DFT results

| Formula | Symmetry | Case | Theory | Remark | Result | experiment |
|---|---|---|---|---|---|---|
| Zn6S5Te | R3 | neutral Zn vacancy (site 1 of 4), 24-atom cell | r2SCAN meta-GGA | doubtful: the moment doesn't fit the electron count, so bands are partly filled on this k-mesh | total magnetic moment per cell 1.745 Bohr magnetons; max. atomic spin moment m$_s$ 0.374 Bohr magnetons | - |
| Pd$_3$PtTe$_8$ | No. 12 | neutral antisite Pt on the Pd sublattice (PtPd) (site 2 of 2), periodic cell with 36 atoms | HSE06 hybrid DFT | - | density of states within about 0.4 eV of the Fermi energy 0.352 states/eV per atom | - |
| Sn$_3$InTe$_4$ | No. 123 | Pb substitutional on Sn (PbSn) (site 1 of 2), 1 out of 12 | HSE06 hybrid DFT | - | ΔE$_{sub}$ -0.34 eV | - |
| SnSSe | No. 5 | neutral antisite Se on the S sublattice (SeS), periodic cell with 36 atoms | PBE0 | - | theoretical widest band gap in the vicinity of the Fermi level 3.061 eV; theoretical energy separation between the highest filled and lowest empty states 3.061 eV | SnSSe (alloy, P-3m1): band gap = 1.59 eV (nanostructure, diffuse reflectance) |
| AgPd$_6$Mn$_2$ | No. 12 | (100)-oriented surface, 4.1 Å thin film | PET-OMat-S (machine-learned potential) | not the ground state | surface formation energy 1.57 J m-2 | - |
| Sn$_4$Au$_3$ | No. 12 | (100)-oriented surface, 3.8 Å thin film | DFT (PBEsol) | - | mean nearest-neighbour distance 2.715 Å; geometric slab thickness excluding atomic radii 3.206 Å; min. internuclear distance 2.680 Å | - |
| ordered Ta$_{0.5}$Nb$_{0.5}$W$_2$ | No. 164 | (11$\bar{2}$0)-oriented surface, 9.0 Å thin film | DFT (PBEsol) | - | work function φ 4.72 eV | - |
| Pd$_6$Y$_2$Si | No. 166 | - | r2SCAN meta-GGA | - | E$_f$ -0.94 eV atom⁻¹ | - |
| Zn$_6$Au$_3$Ca$_2$ | No. 189 | (10$\bar{1}$0)-oriented surface, 19.8 Å thin film | vdW-DF3-opt1 | - | work function φ 3.94 eV | - |
| pseudobrookite-type TiSc$_2$O$_5$ | - | - | HSE12s | - | theoretical smallest valence-to-conduction band gap at the same k-point 5.481 eV | - |
| Al$_4$In$_2$As$_3$Sb$_3$ | No. 156 | Sn substitutional on Sb (SnSb) (site 3 of 3), 1 out of 12 | DFT (PBEsol) | - | ΔE$_{sub}$ 0.48 eV | - |
| ordered FrNa$_{0.5}$Li$_{0.5}$Te | No. 115 | - | DFT (PBEsol) | - | E$_{mix}$ (ref. FrNaTe and FrLiTe, both P4/nmm) 18.13 meV/atom | - |
| LaNi2PN | Cmcm | - | r2SCAN meta-GGA | - | volume per atom 13.7 Å^3/atom | - |
| RhTi$_2$ | No. 139 | Ca substitutional on Rh (CaRh), 20% Ca substitution | vdW-DF3-opt1 | - | density of states within about 0.4 eV of the Fermi energy 0.953 states/eV per atom | - |
| MgK$_2$Cl$_2$I$_2$ | No. 139 | neutral missing K atom (VK), periodic cell with 35 atoms | HISS | doubtful: the run may have ended in a false, metastable or unconverged electronic or spin state | theoretical widest band gap in the vicinity of the Fermi level 5.055 eV; theoretical energy separation between the highest filled and lowest empty states 0.000 eV; max. atomic spin moment m$_s$ 0.150 Bohr magnetons | - |
| InS | No. 166 | two-dimensional (2D) nanosheet, 1 ML | HSE06+D3 | - | m$_e$* 0.24 m_e | - |
| PdIr$_2$Zr | No. 123 | W substitutional on Zr (WZr), 1 out of 8 | r2SCAN meta-GGA | - | density of states within about 0.4 eV of the Fermi energy 0.640 states/eV per atom | - |
| WVS4 | Pmma | - | r²SCAN+D3(BJ) | - | lattice constant a 12.07 Å; b lattice parameter 3.168 Å; cell length c 5.501 Å; density 5.731 g/cc; mean nearest-neighbour distance 2.358 Å; average interlayer distance d 6.036 Å | - |
| Ti2CrCo | P4/mmm | (110) surface, 6.3 Å film | PBEsol+DMFT | - | largest persistent d-electron local moment in the paramagnet 3.000 Bohr magnetons; instantaneous d-shell moment (maximum over sites) 3.374 Bohr magnetons | - |
| AlSb | P42/mnm | neutral Al vacancy, 32-atom cell | HSE06 hybrid DFT | - | theoretical widest band gap in the vicinity of the Fermi level 1.015 eV; theoretical energy separation between the highest filled and lowest empty states 0.000 eV | undoped AlSb (F-43m): band gap = 1.6 eV (300 K) |
| W$_3$HfC$_4$ | No. 2 | Nb substitutional on W (NbW) (site 2 of 2), 1 out of 12 | HSE06 hybrid DFT | doubtful: the cells may differ in a second way, such as a distortion that only some of them made, so their differences needn't come from the stated change | density of states within about 0.4 eV of the Fermi energy 0.228 states/eV per atom | - |
| AgLa$_3$Mg$_2$ | No. 123 | Cu substitutional on Ag (CuAg), 1 out of 4 | v2-sregTM | - | density of states within about 0.4 eV of the Fermi energy 1.071 states/eV per atom | - |
| Cs$_2$SeCl$_6$ | No. 225 | (110)-oriented surface, 3.6 Å thin film | DFT (PBEsol) | - | surface formation energy 0.12 J m-2 | - |
| In$_3$Ir | No. 62 | (110)-oriented surface, 13.9 Å thin film | PET-OMAD-S (machine-learned potential) | - | surface formation energy 0.92 J m-2 | - |
| 4H-ZnS | - | Sn substitutional on Zn (SnZn) (site 2 of 2), 1 out of 16 | r2SCAN meta-GGA | - | lattice constant a 3.828 Å; cell length c 12.76 Å; average of the 4 shortest interatomic distances from the doping site 2.690 Å; per-atom volume change ΔV/V$_0$ 3.389 % | - |
| Ti2VGe2 | P4/mbm | (101) surface, 7.7 Å film | HSE06 hybrid DFT | - | theoretical E$_g$ 0.00 eV | - |
| glaserite-type Rb$_{1.5}$Na$_{0.5}$RuO$_4$ | - | neutral missing Ru atom (VRu), 42-atom host supercell, chemical potentials taken from the elemental phases | N12 | doubtful: it includes the strain energy of another functional's geometry | energy of formation 8.85 eV | - |
| VTiO$_4$ | No. 19 | - | DFT (PBEsol) | - | density of states within about 0.4 eV of the Fermi energy 0.318 states/eV per atom; spin polarisation near the Fermi level 79.95 %; max. atomic spin moment m$_s$ 0.803 Bohr magnetons; E$_{mix}$ (ref. TiO$_2$ and VO$_2$, both Pbca) 14.31 meV/atom | - |
| Mg2AuAg | Fm-3m | (110) surface, 9.2 Å film | HSEsol | - | theoretical E$_g$ 0.00 eV | - |
| CoFe$_2$Nb$_3$Ti$_6$ | No. 65 | - | r2SCAN meta-GGA | doubtful | Hill-averaged shear modulus G$_H$ 54.66 GPa; Young's modulus (Voigt–Reuss–Hill average) 145.7 GPa; highest phonon frequency at q = 0 for the cell used in the calculation 276.9 cm^-1; E$_{mix}$ (ref. Ti$_2$NbCo and Ti$_2$NbFe, both P4/mmm) -26.57 meV/atom; ν (Hill average) 0.333; longitudinal wave speed c$_L$ in a polycrystal 5.745 km/s | - |
| Cr3Si | Pm-3n | Mg substituting for Si, 1 in 8 | r²SCAN+rVV10 | - | ΔE$_{sub}$ 3.79 eV | - |
| NbLi$_7$O$_6$ | No. 146 | neutral missing Li atom (VLi) (site 2 of 3), periodic cell with 28 atoms | r2SCAN meta-GGA | - | mean radial shift ⟨Δr⟩ of the defect's first neighbours (negative if inward) 0.151 Å; greatest distance moved by any host atom 0.435 Å | - |